At the BLYP level, monoclinic Sn2Ge2S3Se (space group Cm, monoclinic) (biaxially strained by +1% in the (001) plane) shows a calculated lowest direct bandgap of 0.163 eV.
According to hybrid DFT (HSE06), trigonal CaBeZnTe3 (space group P3m1, trigonal) has a calculated lowest direct bandgap of 2.373 eV and a m_h* (harmonic average over directions) of 0.475 m_e.
At the HSE06+D3(BJ) level, ZnSb2Se (space group R3m) shows a calculated lowest direct bandgap of 0.846 eV and a m_h* (harmonic average over directions) of 0.199 m_e.
At the rVV10 level, GeSb2S4 (space group R-3m) shows a calculated lowest direct bandgap of 0.445 eV.
According to PBEsol+SOC, tetragonal CaCuTeF (space group P4/nmm, tetragonal) (+1.5% equibiaxial strain in (001), other strain components zero) has a calculated lowest direct bandgap of 1.430 eV.
According to hybrid DFT (HSE06), monoclinic Na2CdSiSe2Te2 (space group C2, monoclinic) (in the unit cell of Ag2CdSiSe2Te2) has a calculated lowest direct bandgap of 1.974 eV.
At the DSH level, SnZrF6 (space group Fm-3m) shows a calculated lowest direct bandgap of 8.090 eV.
At the GW (G0W0@PBE) level, cubic trilithium antimonide (+3% equibiaxial strain in (001), other strain components zero) shows a calculated lowest direct bandgap of 2.828 eV. When Li3Sb (Fm-3m) is measured, the smallest direct gap is 3.1 eV (film, optical).
At the DFT (r2SCAN) level, trigonal SrCaNI (space group P-3m1, trigonal) shows a calculated lowest direct bandgap of 2.449 eV.
At the HSE06+D3(BJ) level, trigonal In2Ga6Se7S (space group P3m1, trigonal) shows a calculated lowest direct bandgap of 1.561 eV, a m_h* (harmonic average over directions) of 0.297 m_e, a VRH shear modulus G of 21.67 GPa, an aggregate Young's modulus Y (VRH) of 54.20 GPa, a c11 of 98.24 GPa and a c12 of 28.00 GPa.
According to r2SCAN+D3(BJ)-ATM, InGa2Al3As6 (space group P3m1) has a calculated lowest direct bandgap of 1.004 eV.
According to hybrid DFT (HSE06), monoclinic lanthanum disulphide (space group C2/m, monoclinic) has a calculated lowest direct bandgap of 3.430 eV.